Simulation summary

crystal, space group, case, functional, remark, result, lab value
GeP2S, Pmn21, -, r2SCAN+rVV10, -, "highest hole effective mass in any crystal direction 1.17 m0; separation ΔE between the top valence band and the next lower band at the hole band edge 1.25 eV; smallest splitting between the lowest and next conduction bands near the conduction band minimum 0.17 eV; minimum VB1–VB2 splitting over states near the VBM 1.00 eV; max(⟨me*⟩, ⟨mh*⟩) 0.61 m0", -
P-gold monobromide, -, -, DFT-HSE06, -, theoretical VBM–CBM gap 2.59 eV, -
RuSb3, Im-3, -, DFT-r2SCAN, the magnetic order is undecided, net magnetization 0.03 μ_B/atom, -
Pd3Se8, R-3, -, DFT-r2SCAN, -, formation energy from the elements -0.23 eV per atom, -
Na2BaSiO4, I-42m, -, DFT-r2SCAN, -, cell volume per atom 14.1 Å^3/atom, -
BeF4LiNa, Pnma, element: Li, "a learned potential, harmonic, on a structure that the potential relaxed and DFT didn't", -, "lowest Γ-point optical phonon frequency from a machine-learned potential (negative if imaginary) -129 cm-1; highest zone-centre mode wavenumber from an ML force field neglecting LO/TO splitting 941 cm-1; lowest vibrational wavenumber among modes that double the unit cell (machine-learned force field, negative when imaginary) -135 cm-1; wavenumber of the largest imaginary mode from a machine-learned force field (written as negative, 0 if absent) -135 cm-1; upper limit of the phonon spectrum predicted by an ML potential 949 cm-1", -
potassium hexafluoroplumbate(IV), P31c, -, "r2SCAN, for one domain at 0 K", -, magnitude of the longitudinal piezoelectric coefficient d33 along c 18.9 pC/N, -
NbPt2Sn2, P3m1, -, DFT-r2SCAN, -, density 11.58 g/cm3; E_coh per atom 5.27 eV per atom; electronic DOS g(EF) 0.48 per eV per atom, -
gallium(III) chloride, R-3c, -, rev-vdW-DF2, -, density 3.45 g/cm3; energy relative to competing phases 116 meV atom⁻¹, GaCl3 (phase not stated): density 2.47 g/cm³ (solid)
HgNbS2, Pmc21, -, r2SCAN+rVV10, -, formation energy from the elements -0.94 eV per atom, -
NaMg4AlP4, C2/m, -, DFT-r2SCAN, -, theoretical VBM–CBM gap 1.27 eV, -
HfSi4Ti, Amm2, -, "phonons alone in PBEsol, at 300 K", -, 300 K mean free path of conduction electrons 14.8 nm, -
CsCu2RbSe2, Amm2, -, r2SCAN+rVV10, -, density 4.13 g/cm3; energy relative to competing phases 6 meV atom⁻¹; E_coh per atom 3.35 eV per atom, -
As4Ga4TeZn, Imm2, -, DFT-r2SCAN, -, density 5.38 g/cm3; energy relative to competing phases 29 meV atom⁻¹; E_coh per atom 3.11 eV per atom, -
BeO4Rb2Ti, Cc, -, DFT-HSE06, -, theoretical VBM–CBM gap 5.97 eV, -
Bi2Hf3OsZr3, P-62m, -, DFT-r2SCAN, -, density 11.71 g/cm3; E_coh per atom 5.84 eV per atom; electronic DOS g(EF) 0.808 per eV per atom, -
Os2HfGa, Fm-3m, -, DFT-r2SCAN, -, formation energy from the elements -0.34 eV per atom, -
BrMoTe4, P-1, -, r2SCAN+rVV10, without LO-TO splitting, top zone-centre optical mode 280 cm-1, -
CaNiSb, F-43m, -, r2SCAN+rVV10, -, theoretical VBM–CBM gap 0.00 eV, -
FInN2Zn2, I-4m2, -, r2SCAN+rVV10, -, density 6.00 g/cm3; energy relative to competing phases 19 meV atom⁻¹; E_coh per atom 3.46 eV per atom, -
Mg3O4Zn, P4/mmm, -, DFT-r2SCAN, -, net magnetization 0.00 μ_B/atom, -
PtSr2, R-3m, -, DFT-r2SCAN, -, solar absorption efficiency of a flat surface 51 %; −ε′/ε″ (633 nm) 0.67; R at 633 nm 60 %; luminous transmittance in daylight (10 nm film) 63 %, -
calcium hafnium oxide, Ima2, -, r2SCAN with spin-orbit coupling, -, "proportion of conduction band edge spin polarization along one axis, r2SCAN meta-GGA 56 %; r2SCAN spin splitting at the conduction band minimum 0.000 meV; proportion of spin along one axis at the top of the valence band (r2SCAN meta-GGA) 100 %; r2SCAN spin splitting at the valence band maximum 4 meV; Rashba parameter at the conduction band minimum (r2SCAN) 0.06 eV Å", -
BeH3Na, Pm-3m, -, DFT-r2SCAN, -, density 1.58 g/cm3; E_coh per atom 2.49 eV per atom, -
PdPo, P63/mmc, -, DFT-r2SCAN, -, formation energy from the elements -0.28 eV per atom, -
anatase titania, -, -, DFT-r2SCAN, -, cell volume per atom 11.4 Å^3/atom, volume 11.36 Å³/atom (diffraction)
Cs2HfP2, Ibam, temperature: 300, "Boltzmann equation in PET-MAD, on a structure that the potential relaxed and DFT didn't", -, "direction-averaged lattice thermal conductivity at room temperature from the phonon BTE with a machine-learning interatomic potential 0.93 W m-1 K-1; phonon thermal conductivity in the direction of highest conductivity at room temperature from Boltzmann transport calculations with an ML potential 1.91 W m-1 K-1; κL along the lowest-κ direction at room temperature (MLIP, BTE) 0.33 W m-1 K-1; max/min LTC anisotropy at room temperature (MLIP-BTE) 5.83; isotopically pure mean κL at room temperature (MLIP, BTE) 0.93 W m-1 K-1; average fractional linewidth Γ/ω at room temperature from the phonon BTE with an ML potential 3.4 %", -
PtSc2Zn, Fm-3m, -, DFT-PBEsol, -, cell volume per atom 17.5 Å^3/atom, -
YPaPt4, P4/mmm, -, DFT-r2SCAN, -, net magnetization 0.00 μ_B/atom, -
Cd3Cl6S8Ti4, C2/m, -, r2SCAN+D4, -, cell volume per atom 21.9 Å^3/atom, -
GaReSi, P4/nmm, -, DFT-r2SCAN, -, net magnetization 0.00 μ_B/atom, -
wurtzite HgS, P63mc, -, DFT-HSE06, -, theoretical Eg^dir 0.44 eV; density 7.44 g/cm3; energy relative to competing phases -132 meV atom⁻¹, HgS (P3121): density 8.09 g/cm³ (vermilion); HgS (P3221): band gap 2.0 eV